formula, symmetry, system, method, remark, work function [eV], experiment
(110) CuMnAl2 surface, "P4/mmm, no. 123", 5.9-Å-thick slab, r2SCAN, -, 4.70, -
MoSSe, -, "S-site As in a sheet, 25% As doping", PW91, doubtful, 5.22, -
ReMoS4, "C2/m, no. 12", "nanosheet, 1 monolayer", r2SCAN, -, 4.62, -
(100) ZrHfC surface, "Pmn21, no. 31", 5.0-Å-thick slab, PBEsol, -, 3.37, -
(110) FeMnVTi surface, "P4mm, no. 99", 6.1-Å-thick slab, PBEsol, doubtful, 4.66, -
(110) NiFeB surface, "Fmmm, no. 69", 7.1-Å-thick slab, r2SCAN, doubtful, 4.45, -
(110) L10 FeNi surface, "P4/mmm, no. 123", 5.2-Å-thick slab, PBEsol, -, 4.76, -
(100) Bi2Ca4O surface, "I4/mmm, no. 139", 7.0-Å-thick slab, r2SCAN, -, 3.58, -
(10-10) ZrHf2C3 surface, "P-3m1, no. 164", 8.5-Å-thick slab, PBE, -, 3.86, -
MoAlB MAB phase, Cmcm, "(001) surface, 10.8 Å film", r2SCAN+rVV10, -, 4.42, -
(10-10) MoTaN2 surface, "P-3m1, no. 164", 10.0-Å-thick slab, PBE, -, 4.19, -
(110) TaTiC2 surface, "P4/mmm, no. 123", 8.8-Å-thick slab, r2SCAN, -, 3.79, -
Cr2AsSb, P-6m2, "(11-20) surface, 5.7 Å film", BLYP, -, 4.10, -
(0001) Ga3Ni2 surface, "P-3m1, no. 164", 14.8-Å-thick slab, PBEsol, -, 4.53, -
(10-10) niobium monocarbide surface, "P63/mmc, no. 194", 8.1-Å-thick slab, PBE, -, 3.54, NbC (Fm-3m): work function 4.1 eV
(001) CoIrSi2 surface, "P21, no. 4", 9.2-Å-thick slab, r2SCAN+rVV10, -, 4.75, -
(100) ε-SnCu3 surface, "Pmmn, no. 59", 6.4-Å-thick slab, r2SCAN+rVV10, -, 4.72, -
(100) CoAsP surface, "P21, no. 4", 10.4-Å-thick slab, PBE, -, 4.94, -
VTiS2Se2, -, nanosheet, PBEsol, -, 5.33, -
Mn3Ir, P63/mmc, "(0001) surface, 5.9 Å film", LDA, doubtful, 5.34, -
Pd2GeSi, Pmn21, "(100) surface, 3.4 Å film", PBE, -, 4.57, -
(10-10) tantalum carbide surface, "P63mc, no. 186", 14.7-Å-thick slab, PBEsol, -, 4.80, TaC (Fm-3m): work function 3.7 eV (vacuum work function)
TiWMoNi, F-43m, "(110) surface, 4.4 Å film", PBE, -, 4.32, -
4H-Ag, P63/mmc, "(0001) surface, 16.3 Å film", LDA, "doubtful: the k-mesh, or the interpolation on it, may be too coarse", 4.97, "Ag (fcc, Fm-3m): work function 4.3 eV"